Computed values

vdW-DF2 predicts that TiRuAl2 [No. 216] has a volume of 15.2 Å³/atom.
PET-OMAD-S (machine-learned potential) gives Pt2Ni3Al5 [P4/mmm] a volume of 12.8 Å³/atom.
In experiments on K3Ag3As2 (R-3m), the volume is 27.64 Å³/atom (diffraction). SevenNet-0+D3(BJ) (machine-learned potential) gives K3Ag3As2 [No. 166] a volume of 26.8 Å³/atom.
Experiment gives HfRu (Pm-3m) a volume of 16.90 Å³/atom (diffraction). PBEsol gives CsCl-type HfRu a volume of 16.4 Å³/atom.
r2SCAN+D3(BJ) predicts that Y4O2I3Br [No. 8] has a volume of 28.3 Å³/atom.
r2SCAN predicts that MgTiIrAl [No. 216] has a volume of 15.0 Å³/atom.
rMS-RPBEl gives Ga3AlP2NAs [No. 6] a volume of 18.8 Å³/atom.
PBEsol gives NaCuAgPS4 [I-4] a volume of 19.9 Å³/atom.
PBEsol gives BaRh2Cd [Pmmn] a volume of 24.6 Å³/atom.
AM05 gives Cu4Zn5 [No. 139] a volume of 12.3 Å³/atom.
PET-OMAD-S+D3(BJ) (machine-learned potential) gives CdPbHg2Zn2S6 [P1] a volume of 19.9 Å³/atom.
rev-vdW-DF2 gives Ag2BrCl3 [Pm] a volume of 24.9 Å³/atom.
HSE06+D3 predicts that TiSn3S8 [No. 10] has a volume of 22.5 Å³/atom.
PBEsol gives Ti3In2Se6 [No. 12] a volume of 22.7 Å³/atom.
HSE06 predicts that SrInSnH [P3m1] has a volume of 24.8 Å³/atom.
r2SCAN gives In2GaBNP3 [No. 1] a volume of 17.6 Å³/atom.